Ba2CrSbO6 (space group Fm-3m) (biaxial ε∥ = +0.75%, (111) plane) was studied in GGA-PBEsol (remark: without LO-TO splitting), where its highest zone-center phonon equals 708 cm-1. Within optB86b-vdW, AlB2-type ZrB2 is found to have a computed band gap of 0.00 eV. BaMg2As2 (space group I4/mmm) was studied in PET-OMAD-S (machine-learned potential), where its formation energy equals -0.91 eV/atom. Within GGA-PBEsol, RuGe2 (space group C2/m) is found to have a computed band gap of 0.00 eV. Mg2Cd3S2Se3 (space group R3m) was studied in r²SCAN, where its formation energy equals -1.08 eV/atom. Within r2SCAN+rVV10, Zr3S4Te2 (space group P-3m1) (under an applied pressure of 6 GPa) is found to have a lattice constant a of 3.662 Å, a lattice constant c of 17.41 Å, a density of 5.397 g/cm³, a mean distance to the nearest neighbour of 2.603 Å, a shortest distance from Te to its first shell of neighbours of 2.865 Å and a longest distance from Te to its first shell of neighbours of 2.865 Å. Mg3Cu4S5Se2 (space group R3m) was studied in MACE-MPA-0 (machine-learned potential), where its volume equals 21.2 Å³/atom. Within r²SCAN, Mg2HgZnTe4 (space group Pmm2) is found to have a lattice constant a of 4.527 Å, a lattice constant b of 9.070 Å, a lattice constant c of 6.395 Å, a density of 5.218 g/cm³, a mean distance to the nearest neighbour of 2.732 Å and a mean distance from Te to its 4 nearest neighbours of 2.775 Å. ZrSn2Se6 (space group C2/m) was studied in rVV10, where its volume equals 26.9 Å³/atom. Within HSE, ScRhNiIn (space group F-43m) (remark: without LO-TO splitting) is found to have a highest zone-center phonon of 235 cm-1. Within r²SCAN, Mg2CdZnO4 (space group P4mm) (biaxial ε∥ = -4.5%, (001) plane) is found to have a strain normal to the (001) plane of 11.23 %. GeSi3 (space group P-4m2) was studied in PET-OMAD-S (machine-learned potential), where its volume equals 20.6 Å³/atom. Within rVV10, As4S3O (space group P1) (+3% biaxial strain in the (001) plane, other dimensions held) is found to have an energy relative to the unstrained cell of 10.34 meV/atom and a mean in-plane stress, positive in tension of 2.234 GPa. Within SevenNet-l3i5+D3(BJ) (machine-learned potential), NbS2F2 (space group P-1) is found to have a shear modulus (Hill average) of 19.48 GPa, a Young's modulus (Hill average) of 48.75 GPa and a Poisson's ratio (Hill average) of 0.252. ZrHfN2 (space group Pmma) was studied in SevenNet-0 (machine-learned potential), where its shear modulus (Hill average) equals 107.0 GPa, its Young's modulus (Hill average) equals 282.2 GPa, its Poisson's ratio (Hill average) equals 0.319, its longitudinal speed of sound in a polycrystal equals 6.245 km/s, its transverse speed of sound in a polycrystal equals 3.221 km/s and its elastic Debye temperature equals 469.2 K. Within r2SCAN+D3(BJ)-ATM, RbTlO (space group R3m) is found to have a hole mass (harmonic mean over directions) of 2.056 m_e. Within GGA-PBEsol, CsK2AsO4 (space group I-42m) (under an applied pressure of 10 GPa) is found to have a volume of 16.5 Å³/atom. Within AM05, ScMo5 (space group C2/m) is found to have a density of states within about 0.2 eV of the Fermi level of 0.696 states/eV per atom. Within GGA-PBEsol, PtGeTe (space group Pmn21) (remark: without LO-TO splitting) is found to have a highest zone-center phonon of 242 cm-1. Within HSE, Ca6PtAg (space group Amm2) ([010] axis strained uniaxially by +2.25%) is found to have a volume of 33.4 Å³/atom. Within DD-r2SCANH, CrSbF6 (space group R-3) (shear strain of +4.5% between the [1-100] and [0001] directions) (remark: doubtful: the k-points may have missed a band edge, or a crossing of bands) is found to have a computed band gap of 5.87 eV. B19 MoIr (space group Pmma) (biaxial ε∥ = +2%, (001) plane) was studied in r²SCAN (remark: doubtful: differences from other cells or methods may come from unequal k-meshes, smearings or other settings), where its lowest optical phonon at the zone centre (negative if imaginary) equals 28.55 cm⁻¹. Within GGA-PBEsol, MgCd3Hg2Te6 (space group P3m1) ([1-100] axis strained uniaxially by +1.2%) (remark: doubtful: differences from other cells or methods may come from unequal k-meshes, smearings or other settings) is found to have a lowest optical phonon at the zone centre (negative if imaginary) of 16.39 cm⁻¹. MgScPt (space group P21/m) was studied in GGA-PBEsol, where its density of states within about 0.4 eV of the Fermi level equals 0.593 states/eV per atom. Na2ZnSiS4 (space group I-4) was studied in mBEEF, where its volume equals 22.4 Å³/atom. Within GGA-PBEsol, VMo5 (space group Cmmm) is found to have an electron-phonon coupling constant λ of 0.291 and an electrons' mean free path at 300 K of 15.13 nm. NaLiPbGeS4 (space group I-4) was studied in GGA-PBEsol, where its electron effective mass equals 0.42 m_e. Within HISS, NaLi3Be2TeS3 (space group Cm) is found to have an electron effective mass of 0.75 m_e. Within PBE0, Cs2Ga2As2O (space group C2/m) is found to have a bulk modulus of 29 GPa. Within HSE, Mg2Zn2S3Se (space group Pm) ([010] axis strained uniaxially by -0.8%) is found to have a computed smallest direct gap of 3.362 eV. Within N12, CaZnSn (space group C2/m) is found to have a volume of 23.1 Å³/atom. Experimentally, CaZnSn (P63mc) has a volume of 23.86 Å³/atom (diffraction). Mn4Al3Si (space group P4/mmm) (+2.25% biaxial strain in the (001) plane) was studied in MACE-MPA-0 (machine-learned potential), where its lowest optical phonon at the zone centre (negative if imaginary) equals 106.4 cm⁻¹.